Calculated properties

HISS gives cubic Pb2ScNbO6 (Fm-3m) a theoretical band gap Eg of 4.21 eV. Experimentally, Pb2ScNbO6 (alloy, Pm-3m) has a band gap of 3.2 eV (optical absorption edge).
HSE06 gives InO (#139) (at 4 gigapascals) a theoretical band gap Eg of 1.94 eV.
HSE06 gives Ti₂NbAl₅ (#139) a theoretical band gap Eg of 0.00 eV.
GLLB-SC predicts that Sn₃SeS₅ (#146) (-2.25% uniaxial deformation along [11-20], cell otherwise fixed) has a theoretical band gap Eg of 2.17 eV.
HSEsol+SOC gives Ca₂ZrPbO₆ (#146) a theoretical band gap Eg of 3.93 eV.
HSE06 predicts that LiCd₂AlSe₄ (#82) (at 2 gigapascals) has a theoretical band gap Eg of 2.81 eV.
DD-PBE0 gives RbYSe₂ (#166) a theoretical band gap Eg of 3.08 eV.
BEEF-vdW predicts that Sn₂Pb₃S₂Te₃ (#8) has a theoretical band gap Eg of 0.76 eV.
HSE06 predicts that Mn₂CoGe (#216) (-3% biaxial strain parallel to (001)) has a theoretical band gap Eg of 0.00 eV.
MS0 gives CoPtNi₂N (#123) (remark: not the ground state) a theoretical band gap Eg of 0.00 eV.
HISS predicts that BeHg₂S₃ (#44) has a theoretical band gap Eg of 1.91 eV.
r2SCAN gives Pt6SiGe3 (C2/m) (+0.8% uniaxial strain along [100]) a theoretical band gap Eg of 0.00 eV.
HSE06 gives ScGe2GaSe5 (P3m1) a theoretical band gap Eg of 0.00 eV.
HSE06 gives LiScC (#216) (uniaxial strain ε = +2% along [111]) a theoretical band gap Eg of 1.68 eV.
DD-r²SCANH predicts that GaAlPSb (#26) has a theoretical band gap Eg of 1.01 eV.
GW (G₀W₀@r²SCAN) gives Cu₂TlAlSeS₃ (#1) a theoretical band gap Eg of 0.46 eV.
DD-PBE0 gives LiFeF₆ (#148) a theoretical band gap Eg of 5.57 eV.
TASK predicts that Na2CuBi (Cmcm) has a theoretical band gap Eg of 1.16 eV.
HSE06 gives Cd₃SnTe₄ (#121) a theoretical band gap Eg of 1.24 eV.
DD-PBE0 predicts that KAgF₂ (#194) (-3% biaxial strain parallel to (11-20)) has a theoretical band gap Eg of 5.84 eV.
HSE06 gives Rb₂TeO₄ (#121) a theoretical band gap Eg of 4.85 eV.
DD-RSH-CAM gives ordered AlP₀.₇₅As₀.₂₅ (#115) (+1% biaxial strain parallel to (001)) a theoretical band gap Eg of 2.17 eV.
HSE06 predicts that VAg (#51) has a theoretical band gap Eg of 0.00 eV.
LC-ωPBE predicts that ZnSe (#160) (-1% biaxial strain parallel to (0001)) has a theoretical band gap Eg of 7.25 eV. Experiment gives unstrained ZnSe (zincblende, F-43m) a band gap of 2.7 eV (298 K).